Simulation summary

In₈Te₂Se₅S, two-dimensional structure, +3% uniaxial strain in its plane, at right angles to a shortest lattice vector by PBE+D3(BJ) → CBM depth below vacuum 4.4 eV
Sr2TiRuO6 in P4/mmm by PBEsol → density of states N(E) averaged over approximately E_F ± 0.2 eV 0.373 states/eV per atom
trigonal Ga₆NAs₅ in #156 by PBEsol+D3(BJ) (remark: doubtful: it includes the strain energy of another functional's geometry) → heat of formation -0.2 eV per atom
rhombohedral SnGe₂Si₂ in #160 by PBE → density of states N(E) averaged over approximately E_F ± 0.2 eV 0.161 states/eV per atom
monoclinic Cu₂H₂OS in #6 by PBE (remark: doubtful) → volume per atom 12 Å³ per atom
cubic Cr₄MgO₈ in #216 by revPBE → theoretical VBM–CBM gap 0.0 eV
trigonal CoPtFe in #156 by r²SCAN → net spin moment 1.7 μB per atom
orthorhombic WMoO₆ in #38, +1.6% biaxial strain in the (001) plane by PBEsol → strain energy 6.385 meV/atom, mean in-plane stress σ_∥ (positive = tensile) 4.553 GPa
monoclinic ScLi₂AsS₄ in #12 by r²SCAN → avg. NN distance at the As site (6 neighbors) 2.570 Å
monoclinic Ge₅Si₁₁ in #6, +1% biaxial strain in the (001) plane, other dimensions held by Tersoff (force field) → strain energy 2.877 meV/atom, mean in-plane stress σ_∥ (positive = tensile) 2.173 GPa
orthorhombic lead zirconium oxide (PbZrO₃) in #38, +2% biaxial strain in the (001) plane by PBE → a 4.249 Å, b-axis lattice constant 6.045 Å, cell parameter along the c axis 5.972 Å, theoretical density 7.502 g/cc, mean nearest-neighbour (NN) spacing 2.125 Å, min. Pb–1NN distance 2.368 Å [observed: PbZrO3 (Amm2): a = 4.134, b = 5.89, c = 5.897 Å (diffraction, on the paper's own axes); unstrained PbZrO3 (Pbam): density 8.3 g/cm³]
cubic SnAuAg₂ in #216 by LDA → density of states N(E) averaged over approximately E_F ± 0.2 eV 0.232 states/eV per atom, average band velocity magnitude at E_F 10.37 10⁵ m/s